{"formula": "ZnBeO2", "sg": "#122", "case": "(100)-plane biaxial strain: +0.5%", "xc": "DFT-r2SCAN", "length of lattice vector c [Å]": 7.972, "ρ [g/cm3]": 4.878, "average nearest-neighbour interatomic distance [Å]": 1.741, "distance from beryllium to the closest atom in its first coordination shell [Å]": 1.663, "distance from beryllium to the furthest atom in its first coordination sphere [Å]": 1.666, "lattice strain Δd/d_0 of the (100) planes [%]": -0.528}
{"formula": "TiSiC2", "sg": "P-4m2", "case": "+0.8% uniaxial strain along [100]", "xc": "DFT-r2SCAN", "length of lattice vector c [Å]": 4.603, "ρ [g/cm3]": 3.516, "average nearest-neighbour interatomic distance [Å]": 1.943, "distance from carbon to the closest atom in its first coordination shell [Å]": 1.912, "distance from carbon to the furthest atom in its first coordination sphere [Å]": 2.033, "mean ε_trans [%]": -0.178}
{"formula": "ordered CdS0.5Te0.5", "sg": "#115", "case": "uniaxial strain ∥ [100]: +2.4%", "xc": "DFT-r2SCAN", "length of lattice vector c [Å]": 6.062, "ρ [g/cm3]": 5.277, "average nearest-neighbour interatomic distance [Å]": 2.650, "distance from tellurium to the closest atom in its first coordination shell [Å]": 2.805, "distance from tellurium to the furthest atom in its first coordination sphere [Å]": 2.810, "mean ε_trans [%]": -0.881}
{"formula": "ordered Sn0.25Ge0.75", "sg": "#166", "case": "uniaxial strain ∥ [11-20]: +2%", "xc": "DFT-r2SCAN", "length of lattice vector c [Å]": 40.88, "ρ [g/cm3]": 5.346, "average nearest-neighbour interatomic distance [Å]": 2.496, "distance from germanium to the closest atom in its first coordination shell [Å]": 2.458, "distance from germanium to the furthest atom in its first coordination sphere [Å]": 2.612, "mean ε_trans [%]": -0.408}
{"formula": "Al6PSb5", "sg": "#156", "xc": "DFT-r2SCAN", "remark": "doubtful: two programs disagree under PBEsol", "length of lattice vector c [Å]": 21.16}
{"formula": "In5GaS8", "sg": "I-4", "case": "-2% uniaxial strain along [110]", "xc": "DFT-r2SCAN", "remark": "doubtful: the cell's symmetry or starting geometry may have kept it from a lower structure", "length of lattice vector c [Å]": 7.877, "ρ [g/cm3]": 4.690, "average nearest-neighbour interatomic distance [Å]": 2.490, "distance from gallium to the closest atom in its first coordination shell [Å]": 2.310, "distance from gallium to the furthest atom in its first coordination sphere [Å]": 2.380, "mean ε_trans [%]": -0.319}
{"formula": "PtNa2I6", "sg": "#148", "case": "uniaxial strain ∥ [11-20]: -3%", "xc": "r2SCAN+D3(BJ)", "length of lattice vector c [Å]": 19.19, "ρ [g/cm3]": 5.359, "average nearest-neighbour interatomic distance [Å]": 2.792, "distance from sodium to the closest atom in its first coordination shell [Å]": 3.112, "distance from sodium to the furthest atom in its first coordination sphere [Å]": 3.193, "mean ε_trans [%]": 0.972}
{"formula": "MoNb2O8", "sg": "#35", "xc": "DFT-r2SCAN", "remark": "doubtful: two programs disagree under PBEsol", "length of lattice vector c [Å]": 3.964}
{"formula": "hexagonal molybdenum disilicide", "case": "(10-10)-plane biaxial strain: +1.2%", "xc": "DFT-r2SCAN", "length of lattice vector c [Å]": 6.656, "ρ [g/cm3]": 6.215, "average nearest-neighbour interatomic distance [Å]": 2.578, "distance from silicon to the closest atom in its first coordination shell [Å]": 2.569, "distance from silicon to the furthest atom in its first coordination sphere [Å]": 2.690, "lattice strain Δd/d_0 of the (10-10) planes [%]": -0.521, "experimental value": "unstrained MoSi2 (C40, hexagonal, P6222): density = 6.29 g/cm³ (X-ray); unstrained MoSi2 (P6222): a = 4.602, c = 6.57 Å (powder XRD)"}
{"formula": "MgIn2GeN4", "sg": "I-42m", "case": "-1.5% biaxial strain in the (100) plane", "xc": "DFT-HSE06", "length of lattice vector c [Å]": 9.125, "ρ [g/cm3]": 5.960, "average nearest-neighbour interatomic distance [Å]": 1.964, "distance from germanium to the closest atom in its first coordination shell [Å]": 1.868, "distance from germanium to the furthest atom in its first coordination sphere [Å]": 1.868, "lattice strain Δd/d_0 of the (100) planes [%]": 1.636}
{"formula": "Bi2YLa", "sg": "#166", "case": "(10-10)-plane biaxial strain: +1%", "xc": "DFT-r2SCAN", "length of lattice vector c [Å]": 22.67, "ρ [g/cm3]": 7.744, "average nearest-neighbour interatomic distance [Å]": 3.222, "distance from lanthanum to the closest atom in its first coordination shell [Å]": 3.307, "distance from lanthanum to the furthest atom in its first coordination sphere [Å]": 3.320, "lattice strain Δd/d_0 of the (10-10) planes [%]": -0.830}
{"formula": "FeRh2In", "sg": "P4/mmm", "case": "-3% uniaxial strain along [100]", "xc": "DFT-r2SCAN", "length of lattice vector c [Å]": 6.267, "ρ [g/cm3]": 10.52, "average nearest-neighbour interatomic distance [Å]": 2.645, "distance from indium to the closest atom in its first coordination shell [Å]": 2.768, "distance from indium to the furthest atom in its first coordination sphere [Å]": 3.166, "mean ε_trans [%]": 1.240}